First-principles data

Crystal, Symmetry, measured, Functional, Remark, Volume [Å³/atom]
BeCd3HgSTe4, Pm, -, r2SCAN, -, 30.7
Pt2ZnGe, P21/m, -, PBEsol, -, 16.1
AsB2P, I-42d, -, HSE06, -, 12.5
TaAs (tantalum arsenide), Cmcm, -, PET-OMAD-S (machine-learned potential), -, 16.7
Ag3Sb2Sn2, P-1, -, PET-MAD-S 1.6 (machine-learned potential), "doubtful: the cells may differ in a second way, such as a distortion that only some of them made, so their differences needn't come from the stated change", 24.1
GePd3PtSi2SnZr4, Cm, -, HSE06, -, 19.4
ZrFeNiPd3, R3m, -, PBEsol, -, 15.0
LaNiZn, P-62m, -, r2SCAN, -, 19.7
Sr2P2O7, C2/m, Sr2P2O7 (Pna21): volume 14.42 Å³/atom (diffraction), SevenNet-0+D3(BJ) (machine-learned potential), -, 14.8
Co2Y3, P-3m1, Co2Y3 (Pnnm): volume 22.86 Å³/atom (diffraction), r2SCAN, -, 21.7
AlIrO4, P21/c, -, PBEsol, -, 9.8
CuO6Sn2Zn, R3, -, r2SCAN, -, 11.4
ordered CdSe0.25S0.75, Amm2, -, PBEsol, -, 25.6
ordered Mg0.8Cd0.2Te, R3m, -, PBEsol, -, 33.6
W2B3, Imm2, -, PBEsol, -, 9.6
AgAu5Hf4Pd2, I4mm, -, r2SCAN, -, 17.9
Cl6InMgV, P312, -, r2SCAN, -, 25.7
AlB2CoMn, Amm2, -, r2SCAN, -, 8.9
SSb2Se2, Cm, -, PET-OMat-S+D3(BJ) (machine-learned potential), -, 25.7
AlB5N6, P-62m, -, rVV10, -, 9.8
AlBSb2, I-42d, -, PET-OMat-S (machine-learned potential), -, 25.4
Mn3Si (trimanganese silicide), R-3m, Mn3Si (Fm-3m): volume 11.71 Å³/atom (diffraction), PET-OMat-S (machine-learned potential), -, 11.7
Ag2Cd2Pt, Cm, -, PET-OMat-S (machine-learned potential), -, 18.4
Ga3InO8Pb2, R-3m, -, MACE-MPA-0+D3(BJ) (machine-learned potential), -, 13.4
BiFeO3, R-3c, "BiFeO3 (R3c): volume 12.47 Å³/atom (295 K, diffraction)", PBEsol, doubtful, 11.2
Hg4Pb4SSe7, P3m1, -, PET-MAD-S 1.6 (machine-learned potential), -, 29.8
Cd2SeS, Pmc21, -, r2SCAN, -, 27.1
Br6CsRbSn, F-43m, -, PBEsol, -, 34.2
Ni7GaP2, I4/mmm, -, PBEsol, -, 11.3
Nb2PdSe6, C2/m, -, r2SCAN+D3(BJ), -, 22.0
K2TlCl3, Immm, -, rVV10+SOC, -, 31.1
CuFe2Ni3, P4/mmm, -, EAM (force field), -, 11.4